Simulation summary

Task: estimate the HSE06@PBE result for the hafnium tin oxide HfSnO<sub>4</sub> (space group Cmmm) (uniaxially strained by -1.5% along [010], zero transverse strain).
Answer: calculated E<sub>gap</sub> 4.0 eV

Task: estimate the PBEsol result for the tungsten vanadium arsenide WV<sub>3</sub>As<sub>4</sub> (space group P-3m1).
Answer: calculated E<sub>gap</sub> 0.0 eV

Task: estimate the PBEsol result for B<sub>3</sub>NP<sub>2</sub> (space group Imm2) (under biaxial strain of +1% in the (100) plane).
Answer: calculated E<sub>gap</sub> 0.5 eV

Q: What does LDA give for Hf<sub>3</sub>Se<sub>2</sub>Te<sub>4</sub> (space group P3m1)?
A: The calculated E<sub>gap</sub> is 0.0 eV.

Task: estimate the HSE06@PBE result for ordered Cd<sub>0.25</sub>Mg<sub>0.75</sub>Se<sub>0.5</sub>Te<sub>0.5</sub> (space group Pm).
Answer: calculated E<sub>gap</sub> 2.0 eV

Q: What does GW (G₀W₀@PBE) give for Mg3ZnO4 (space group Pm-3m)?
A: The calculated E<sub>gap</sub> is 4.5 eV.

Q: What does PBE give for ordered Sc<sub>0.5</sub>Al<sub>0.25</sub>In<sub>0.25</sub>N (space group Pmm2)?
A: The calculated E<sub>gap</sub> is 1.3 eV.

Q: What does PBE+U give for Zn<sub>2</sub>TiGeO<sub>6</sub> (space group R3)?
A: The calculated E<sub>gap</sub> is 3.0 eV.

Q: What does PBEsol0 give for ferroelectric LiTaO<sub>3</sub> (+2.4% (0001) biaxial strain, out-of-plane dimension fixed)?
A: The calculated E<sub>gap</sub> is 5.9 eV.
Measurements on unstrained LiTaO3 (R3c) find a band gap of 4.5 eV (UV absorption edge).

Q: What does LDA give for ordered CsAl<sub>0.5</sub>Ga<sub>0.5</sub>S<sub>2</sub> (space group C2) (under biaxial strain of +2.4% in the (001) plane)?
A: The calculated E<sub>gap</sub> is 2.8 eV.

Task: estimate the PBE result for ordered Ga<sub>0.8</sub>Al<sub>0.2</sub>P (space group Imm2).
Answer: calculated E<sub>gap</sub> 1.6 eV

Q: What does PBEsol give for the cobalt oxide CoO (space group P6<sub>3</sub>/mmc)?
A: The calculated E<sub>gap</sub> is 0.0 eV.

Task: estimate the rev-vdW-DF2 result for HfNbN2 (space group P-6m2) (on the lattice of HfMoN2).
Answer: calculated E<sub>gap</sub> 0.0 eV

Task: estimate the r²SCAN0 result for In<sub>3</sub>Al<sub>3</sub>N<sub>5</sub>P (space group P3m1) (under biaxial strain of +0.75% in the (0001) plane).
Answer: calculated E<sub>gap</sub> 0.7 eV

Q: What does HSE06 give for ordered CaZr<sub>0.5</sub>Ti<sub>0.5</sub>O<sub>3</sub> (space group P4/mmm)?
A: The calculated E<sub>gap</sub> is 3.9 eV.

Q: What does PBE give for the Cr-Fe-Cu-Ga compound CrFeCuGa (space group P4mm) (at p = 4 GPa)?
A: The calculated E<sub>gap</sub> is 0.0 eV.